| crystal | symmetry | case | method | result | observed |
|---|---|---|---|---|---|
| V₂Cr₂GaSe₈ | No. 44 | - | r2SCAN | cell length a 7.309 Å; b-axis lattice constant 7.368 Å; lattice constant c 10.36 Å | - |
| Pt₃Pd₅ | No. 166 | - | r2SCAN | cell length a 5.533 Å; lattice constant c 13.59 Å | - |
| La₂Co₃PtAs₄ | No. 115 | - | r2SCAN | cell length a 4.263 Å; lattice constant c 9.575 Å | - |
| Pt₂In₃ | No. 164 | Cr-for-In substitution (6-fold site), 1 out of 18 | PBEsol | cell length a 4.527 Å; lattice constant c 5.514 Å; mean dopant-site bond length (CN = 6) 2.741 Å; relative change in volume per atom -0.785 % | - |
| CoNi₂Sn₄ | No. 166 | Al-for-Ni substitution, dopant: Al, 25% | r2SCAN | cell length a 4.169 Å; lattice constant c 26.50 Å; mean dopant-site bond length (CN = 8) 2.843 Å; relative change in volume per atom 4.667 % | - |
| Ti2Ir2Co2ZnAl | P-4m2 | - | r2SCAN | cell length a 4.227 Å; lattice constant c 5.976 Å | - |
| LiLa₂MoO₆ | No. 14 | - | HSE06 | cell length a 5.551 Å; b-axis lattice constant 5.735 Å; lattice constant c 9.702 Å | a = 5.594, b = 5.692 Å (299.7 K, neutron powder diffraction, on the paper's own axes) |
| Y4Zn3Sn | R-3m | - | PBEsol | cell length a 5.038 Å; lattice constant c 24.90 Å | - |
| NbMo₁₁Al₄ | No. 38 | - | r2SCAN | cell length a 4.967 Å; b-axis lattice constant 9.925 Å; lattice constant c 9.928 Å | - |
| YNbSn | P4/nmm | - | r2SCAN | cell length a 4.220 Å; lattice constant c 8.091 Å; calculated density 6.926 g/cm3; mean nearest-neighbour distance 2.984 Å; closest atom–atom distance 2.939 Å | - |
| MgZn₃O₄ | No. 63 | Cu-for-Mg substitution, 1 out of 4 | r2SCAN | cell length a 7.820 Å; b-axis lattice constant 7.834 Å; lattice constant c 6.448 Å; mean dopant-site bond length (CN = 4) 1.984 Å; relative change in volume per atom 0.045 % | - |
| La₃InSn₃ | No. 2 | - | r2SCAN | cell length a 4.746 Å; b-axis lattice constant 6.520 Å; lattice constant c 15.22 Å | - |
| Ti₂OF₅ | No. 44 | - | PBEsol | cell length a 5.493 Å; b-axis lattice constant 7.581 Å; lattice constant c 5.493 Å | - |
| Ti₃NiS₆ | No. 163 | Hf-for-Ti substitution (site 2 of 2), 1 out of 12 | r2SCAN | cell length a 5.911 Å; lattice constant c 11.31 Å; mean dopant-site bond length (CN = 6) 2.505 Å; relative change in volume per atom 1.192 % | - |
| Sc₄Ru₃In | No. 123 | - | r2SCAN | cell length a 4.580 Å; lattice constant c 6.731 Å | - |
| inverse perovskite Sr₃GeO | No. 62 | Sb-for-Ge substitution, dopant: Sb, 12.5% | r2SCAN | cell length a 7.147 Å; b-axis lattice constant 10.12 Å; lattice constant c 7.152 Å; mean dopant-site bond length (CN = 8) 3.500 Å; relative change in volume per atom 0.234 % | - |
| Ba3Au4Cu2 | C2/m | - | r2SCAN | cell length a 11.86 Å; b-axis lattice constant 4.645 Å; lattice constant c 9.181 Å | - |
| Y₃Zn | No. 123 | Cu-for-Zn substitution, 1 out of 8 | r2SCAN | cell length a 3.568 Å; lattice constant c 8.832 Å; mean dopant-site bond length (CN = 8) 3.039 Å; relative change in volume per atom -0.543 % | - |
| wurtzite InAs | - | Si-for-As substitution, dopant: Si, 6.25% | r2SCAN | cell length a 4.308 Å; lattice constant c 7.083 Å; mean dopant-site bond length (CN = 4) 2.572 Å; relative change in volume per atom -0.324 % | - |
| Ir₅Rh₄Co | No. 123 | Ag-for-Ir substitution (site 2 of 3), dopant: Ag, 10% | r2SCAN | cell length a 2.704 Å; lattice constant c 18.92 Å; mean dopant-site bond length (CN = 12) 2.706 Å; relative change in volume per atom 1.024 % | - |
| Ir₂Cu₃Al₅ | No. 12 | Ag-for-Cu substitution (10-fold site), 1 out of 12 | r2SCAN | cell length a 11.97 Å; b-axis lattice constant 4.115 Å; lattice constant c 7.056 Å; mean dopant-site bond length (CN = 10) 2.661 Å; relative change in volume per atom 1.538 % | - |
| Ge₉C | No. 8 | - | r2SCAN | cell length a 6.672 Å; b-axis lattice constant 19.36 Å; lattice constant c 3.860 Å | - |
| Y₇Sc₇TeSe₁₃ | No. 146 | - | r2SCAN | cell length a 10.56 Å; lattice constant c 19.55 Å | - |
| InGa₃PAs₃ | No. 156 | S-for-P substitution, 1 out of 4 | r2SCAN | cell length a 4.059 Å; lattice constant c 13.30 Å; mean dopant-site bond length (CN = 4) 2.571 Å; relative change in volume per atom 1.006 % | - |
| Si₈Ge₃Sn₅ | No. 1 | C-for-Sn substitution (next to 1 Ge and 3 Si), 1 out of 10 | r2SCAN | cell length a 4.056 Å; b-axis lattice constant 9.024 Å; lattice constant c 10.72 Å; mean dopant-site bond length (CN = 4) 2.047 Å; relative change in volume per atom -5.321 % | - |
| Ru₂Cl₅I | No. 38 | - | r²SCAN+rVV10 | cell length a 5.676 Å; b-axis lattice constant 10.62 Å; lattice constant c 6.421 Å | - |
| Ca₃Zn | No. 63 | Hf-for-Ca substitution (6-fold site), 1 out of 18 | PBEsol | cell length a 3.995 Å; b-axis lattice constant 12.74 Å; lattice constant c 9.828 Å; mean dopant-site bond length (CN = 2) 2.737 Å; relative change in volume per atom -4.242 % | - |
| wolframite InTaO₄ | - | Al-for-In substitution, 1 out of 8 | HSE06 | cell length a 4.796 Å; b-axis lattice constant 5.762 Å; lattice constant c 5.130 Å; mean dopant-site bond length (CN = 6) 1.984 Å; relative change in volume per atom -2.112 % | - |
| Sr10Bi4O3 | I4/mmm | - | r2SCAN | cell length a 5.056 Å; lattice constant c 39.39 Å | - |
| CaCuAs | P-6m2 | - | r2SCAN | cell length a 4.104 Å; lattice constant c 4.144 Å; calculated density 4.905 g/cm3; mean nearest-neighbour distance 2.629 Å; closest atom–atom distance 2.369 Å | - |
| paramontroseite VO2 | Pnma | Mn substituting for V, 25% Mn | r2SCAN | cell length a 9.252 Å; b-axis lattice constant 2.843 Å; lattice constant c 4.780 Å; mean dopant-site bond length (CN = 6) 1.900 Å; relative change in volume per atom -0.688 % | - |
| Sc4S3 | Cmmm | - | r2SCAN | cell length a 7.239 Å; b-axis lattice constant 10.21 Å; lattice constant c 3.644 Å; calculated density 3.403 g/cm3; mean nearest-neighbour distance 2.553 Å; average distance d_avg from S to the 6 nearest atoms 2.564 Å | - |